Calculated properties

Task: estimate the r²SCAN+D3(BJ) result for an ultrathin sheet of NdLaSe₆ (remark: doubtful).
Answer: N(E) within ~0.2 eV of E_F 0.180 states/eV per atom and spin polarisation in the vicinity of the Fermi level 5.17 %

Q: What does r²SCAN give for LaScB₂O₆ (space group #148) (-1.5% uniaxial deformation along [112̄0]) (remark: doubtful)?
A: The m_e* is 5.05 m0.

Task: estimate the PBE result for zincblende InP.
Answer: atomic volume 26.3 Å^3/atom
Experimentally, it has a volume of 25.41 Å³/atom (diffraction).

Task: estimate the WC result for Mo4CoPtNi2 (space group P4/mmm).
Answer: N(E) within ~0.2 eV of E_F 0.795 states/eV per atom, spin polarisation in the vicinity of the Fermi level 5.72 % and maximum local spin moment 0.778 Bohr magnetons

Task: estimate the PBEsol result for CaTi2Ga2 (space group P4/nmm).
Answer: calculated electronic band gap 0.00 eV

Q: What does LDA give for InS (space group P63/mmc) (started as wurtzite) (remark: doubtful: it includes the strain energy of another functional's geometry)?
A: The energy relative to the P63/mmc phase is 188.3 meV atom⁻¹.

Task: estimate the LDA result for Cd₂Si₂P₃I₃ (space group #8).
Answer: N(E) within ~0.2 eV of E_F 0.239 states/eV per atom

Task: estimate the PBE result for Ga₅AlN₃Sb₃ (space group #6).
Answer: N(E) within ~0.4 eV of E_F 0.135 states/eV per atom

Task: estimate the PBE result for cubic perovskite SrZrO₃.
Answer: isotropic shear modulus μ (Hill approximation) 88.91 GPa, Hill-averaged Young's modulus 222.3 GPa, C11 306.1 GPa, C12 69.49 GPa and C44 73.33 GPa
In the lab, SrZrO3 (perovskite, Pnma) shows a Young's modulus of 170 GPa.

Task: estimate the GW (G0W0@PBE) result for Mg₂ZnO₃ (space group #164) (-0.8% uniaxial deformation along [0001]).
Answer: calculated lowest direct band-gap energy E_dir 5.396 eV

Task: estimate the PBEsol result for Zn₂InAl₃O₈ (space group #8).
Answer: calculated lowest direct band-gap energy E_dir 2.027 eV

Task: estimate the PBE result for SnPbSe₂ (space group #123).
Answer: atomic volume 28.9 Å^3/atom

Q: What does LDA give for rhombohedral Bi (pressure: 6 GPa) (remark: doubtful)?
A: The N(E) within ~0.2 eV of E_F is 0.072 states/eV per atom.

Q: What does PBEsol give for In₅N₂As₃ (space group #160) (+0.8% uniaxial deformation along [0001])?
A: The N(E) within ~0.2 eV of E_F is 0.157 states/eV per atom, the total energy per atom referenced to zero strain is 0.545 meV atom⁻¹ and the tension-positive uniaxial stress is 0.862 GPa.

Q: What does SevenNet-0 (machine-learned potential) give for CsRbPbCl₆ (space group #216)?
A: The longitudinal sound velocity v_l (polycrystalline) is 1.885 km s⁻¹, the aggregate shear-wave velocity V_S is 0.923 km s⁻¹ and the Debye temperature (elastic) is 95.13 K.

Task: estimate the r²SCAN result for HfTiNb2N4 (space group P2/m) (-1.5% biaxial strain in the (001) plane).
Answer: N(E) within ~0.2 eV of E_F 0.390 states/eV per atom, total energy per atom referenced to zero strain 7.501 meV atom⁻¹ and average in-plane stress (σ_xx + σ_yy)/2 (tensile > 0) -7.503 GPa

Task: estimate the PBEsol result for Na₂AgInF₆ (space group #225) (remark: without LO-TO splitting).
Answer: highest Γ-point phonon frequency 514 cm-1

Q: What does r²SCAN give for NbTaC₂ (space group #123) (remark: without LO-TO splitting)?
A: The highest Γ-point phonon frequency is 594 cm-1.

Task: estimate the PBE+D3(BJ) result for HgCdTe₂ (space group #160) (in the PbCdTe₂ lattice).
Answer: m_e* 0.06 m0

Q: What does PBEsol give for HfZr₂NbO₈ (space group #115)?
A: The atomic volume is 10.8 Å^3/atom.

Task: estimate the r²SCAN0 result for beta-GaSe (space group P63/mmc) (-0.75% biaxial strain in the (0001) plane).
Answer: calculated lowest direct band-gap energy E_dir 2.873 eV
In the lab, unstrained GaSe (P63/mmc) shows a smallest direct gap of 1.97 eV (powder, diffuse reflectance).

Task: estimate the PBE result for Mn₄AuZn₃ (space group #123) (+1% uniaxial deformation along [100]).
Answer: N(E) within ~0.2 eV of E_F 0.616 states/eV per atom, spin polarisation in the vicinity of the Fermi level -33.86 %, maximum local spin moment 3.630 Bohr magnetons, total energy per atom referenced to zero strain 0.118 meV atom⁻¹ and tension-positive uniaxial stress 0.184 GPa

Task: estimate the PBEsol result for WSi2 (space group Fm-3m).
Answer: ΔH_f 0.46 eV/atom
Experiment gives WSi2 (I4/mmm) a formation enthalpy of -93.5 kJ/mol (298 K).

Q: What does PBEsol give for GeSiC₂ (space group #156)?
A: The atomic volume is 11.1 Å^3/atom.

Q: What does r²SCAN give for NbTiN₂ (space group #123)?
A: The bulk modulus B is 309 GPa.

Q: What does r²SCAN give for thorium brannerite (ThTi₂O₆) (+3% uniaxial deformation along [001]) (remark: without LO-TO splitting)?
A: The highest Γ-point phonon frequency is 735 cm-1.
Measurements on unstrained ThTi2O6 (brannerite (monoclinic), C2/m) find a highest zone-centre phonon of 765 cm⁻¹ (ceramic, Raman spectroscopy).

Q: What does PBE give for monoclinic HfO₂?
A: The calculated density is 9.863 g/cc, the nearest-neighbor distance averaged over all atoms is 2.089 Å, the a is 5.164 Å, the b is 5.208 Å, the c is 5.346 Å and the lattice parameter β (conventional cell) is 99.65 degrees.
Measurements on it find a density of 10050 kg/m³ (monoclinic) and a = 5.116, b = 5.172, c = 5.295 Å (on the paper's own axes).

Q: What does r²SCAN give for FeB-type YPt (+1.2% uniaxial deformation along [001])?
A: The a is 7.052 Å, the b is 4.463 Å, the c is 5.631 Å, the calculated density is 10.64 g/cc, the nearest-neighbor distance averaged over all atoms is 2.897 Å and the shortest center-to-vertex distance in the Pt coordination polyhedron is 2.889 Å.

Q: What does PBEsol give for TaPtGe (space group #129)?
A: The calculated electronic band gap is 0.00 eV.

Task: estimate the PET-OMat-S (machine-learned potential) result for SiGe (space group C2/c).
Answer: energy relative to the Pmma ordering -4.965 meV atom⁻¹

Q: What does GFN1-xTB (tight binding) give for Ti₂CN (space group #166)?
A: The atomic volume is 9.5 Å^3/atom.

Q: What does r²SCAN give for wolframite NiWO₄ (biaxially strained by +0.75% in the (001) plane)?
A: The calculated electronic band gap is 1.71 eV.
As measured, unstrained NiWO4 (monoclinic wolframite, P2/c) has a band gap of 3.0 eV (powder, 300 K, optical absorption).